Simulation summary

InGa2ScN4 (space group P-42m), +2% uniaxial strain along [100] / MACE-MPA-0 (machine-learned potential) / volume: 14 Å^3/atom
MgZnO2 (space group Pmn21) / PBEsol / calculated energy band gap: 1.5 eV [experimental value: Mg0.5Zn0.5O (alloy): band gap = 4.5 eV (film)]
rock-salt TiC (space group Fm-3m) / revPBE / calculated energy band gap: 0.0 eV
hexagonal boron nitride / HSE06@PBE / calculated energy band gap: 4.8 eV [experimental value: band gap = 5.95 eV (hexagonal, single crystal, direct)]
In6NSb5 (space group P-4m2) / PET-OMat-S (machine-learned potential) / E_form: 0.1 eV/atom
InSc2AlN4 (space group P-4m2), +1.5% biaxial strain in the (001) plane / PBEsol / unit-cell parameter a: 3.447 Å / cell length c: 9.133 Å / mass density: 4.404 g/cc / mean nearest-neighbour (NN) spacing: 2.044 Å / shortest In–X distance (X in the first shell): 2.159 Å / longest In–X distance (X = first-shell neighbor): 2.159 Å
diantimony trisulfide (space group R-3m) / LDA / modulus of rigidity (Hill average): 32.77 GPa / Hill Young's modulus E_H: 80.74 GPa / elastic constant C11: 112.3 GPa / elastic constant C12: 31.24 GPa / elastic constant C13: 30.81 GPa / elastic constant C33: 60.52 GPa
dipotassium trisulfide (space group Cmc21), -3% biaxial strain in the (001) plane / PET-OMAD-S (machine-learned potential) / volume: 25 Å^3/atom [experimental value: unstrained K2S3 (Cmc21): volume = 27.08 Å³/atom (diffraction)]
Nb2VRe (space group P2/m) / PBE (remark: doubtful: it includes the strain energy of another functional's geometry) / E_form: -0.1 eV/atom
t-zirconium(IV) oxide, +3.6% biaxial strain in the (001) plane, other dimensions held / rigid-ion Morse (force field) (remark: doubtful; without LO-TO splitting) / ω_max(Γ): 701 cm^-1 [experimental value: unstrained ZrO2 (tetragonal, P42/nmc): highest zone-centre phonon = 648 cm⁻¹ (powder, Raman spectroscopy)]
PbAl2ZrO6 (space group R32) / PBEsol (remark: doubtful: it includes the strain energy of another functional's geometry) / E_form: -2.7 eV/atom
columbium carbide (space group Fm-3m), on the lattice of VC / WC / DOS near E_F (about ±0.2 eV): 0.288 states/eV per atom / average electron speed at the Fermi level: 9.549 10⁵ m/s
Mg3Fe2Ga (space group Fd-3m) / PBE / unit-cell parameter a: 11.80 Å
low cristobalite (silicon(IV) oxide) / PBEsol / calculated energy band gap: 5.5 eV [experimental value: SiO2 (amorphous, fused silica): band gap = 9.0 eV (298 K)]
Zr2Al (space group I4/mcm) / PBEsol / volume: 20 Å^3/atom
Ga2Al2N3Sb (space group Pm) / PBEsol (remark: without LO-TO splitting) / ω_max(Γ): 812 cm^-1